Simulation summary

HSE run on hexagonal SrAuAs (11-20) in P6_3/mmc, film thickness 8.9 Å finished: calculated E_gap = 0.9 eV
HSE run on rhombohedral Ge4S2SeTe (11-20) in R3m, film thickness 3.9 Å finished: calculated E_gap = 1.6 eV
GGA-PBEsol run on orthorhombic Pd4BiAs3 (010) in Imm2, film thickness 12.0 Å finished: calculated E_gap = 0.0 eV
HISS run on AcHO2 in P21 finished: calculated E_gap = 5.7 eV
PBEsol+DMFT run on monoclinic VAs4 in C2/c finished: calculated E_gap = 0.0 eV
HISS run on monoclinic lanthanum sulfide (010) in C2/m, film thickness 12.6 Å finished: calculated E_gap = 3.6 eV [experiment: bulk La2S3 (phase not stated): band gap = 3.0 eV]
HSE run on MgCdS2 in Pmc21, (010) surface, 14.1 Å film finished: calculated E_gap = 3.3 eV
HISS run on tetragonal TaNb5W2 (100) in I4/mmm, film thickness 4.6 Å finished: calculated E_gap = 0.0 eV
HISS run on tetragonal Zr3Pt4As4 in I-42m finished: calculated E_gap = 1.2 eV
SG4 run on cubic palladium diselenide in Pa-3 finished: calculated E_gap = 0.0 eV [experiment: PdSe2 (orthorhombic, Pbca): band gap = 0.4 eV (polycrystal, thermal gap, p-type)]
HSE run on In8Al, film, in (100) orientation,, approximately 10 Å thick finished: calculated E_gap = 0.0 eV
HSEsol run on PdAgSn2, (11-20) film, about 10 Å thick finished: calculated E_gap = 0.0 eV
r2SCAN+SOC run on rhombohedral Ag6Cu in R-3 finished: calculated E_gap = 0.0 eV
mBEEF run on rhombohedral FrKI2 (11-20) in R-3m, film thickness 13.0 Å finished: calculated E_gap = 3.9 eV
evGW0@r2SCAN run on orthorhombic Cu2GaBS4 in Ama2 finished: calculated E_gap = 0.9 eV
HSE run on hexagonal La3IrNi2Sn3 (10-10) in P-62m, film thickness 6.4 Å finished: calculated E_gap = 0.0 eV
HSE run on orthorhombic BeZn2SSe2 (100) in Imm2, film thickness 5.7 Å finished: calculated E_gap = 2.8 eV
HSE run on tetragonal MoRh3Zn2 (110) in P4/mmm, film thickness 4.0 Å finished: calculated E_gap = 0.0 eV
HSE run on rhombohedral Hf2TiNbN4 (11-20) in R3m, film thickness 6.2 Å finished: calculated E_gap = 0.0 eV
GAM run on LaIrAs2 in R-3m, (11-20) surface, 8.1 Å film finished: calculated E_gap = 0.0 eV
HSE run on Ir2Rh in Immm, (001) surface, 4.0 Å film finished: calculated E_gap = 0.0 eV
HSEsol run on monoclinic SrBiO2Br (010) in P2_1/m, film thickness 10.6 Å finished: calculated E_gap = 4.1 eV
HISS run on Sc2TaNbGe2, (001) film, about 15 Å thick, with Hf for the outermost Sc finished: calculated E_gap = 0.0 eV
vdW-DF3-opt1 run on orthorhombic aluminum arsenate in Cmmm finished: calculated E_gap = 1.1 eV
HSE run on rhombohedral Ti2In2N in R-3m finished: calculated E_gap = 0.0 eV
PBE0 run on monoclinic In2Sb4S8ClF in Cm finished: calculated E_gap = 2.7 eV
HSE run on tetragonal Ga5PAs4 (100) in I-4m2, film thickness 6.0 Å finished: calculated E_gap = 0.8 eV [experiment: bulk GaP0.2As0.8 (alloy, F-43m): band gap = 1.65 eV (300 K, direct, electroreflectance)]
SG4 run on rhombohedral Y2BiTe (11-20) in R-3m, film thickness 8.7 Å finished: calculated E_gap = 0.0 eV
HSE06+D3 run on monoclinic NbS2Br2 in C2/m, two-dimensional (2D) nanosheet, 1 ML finished: calculated E_gap = 2.7 eV
GGA-PBEsol run on monoclinic Al6PAs5 (010) in Cm, film thickness 18.0 Å finished: calculated E_gap = 0.9 eV
optB88-vdW run on OsSbTe in P21/c, (110) surface, 8.9 Å film finished: calculated E_gap = 0.0 eV
r2SCANh run on chalcostibite copper antimony disulfide in Pnma finished: calculated E_gap = 1.6 eV [experiment: optical gap = 1.4 eV (taken as an indirect edge, at an unstated temperature, by diffuse reflectance, on a powder)]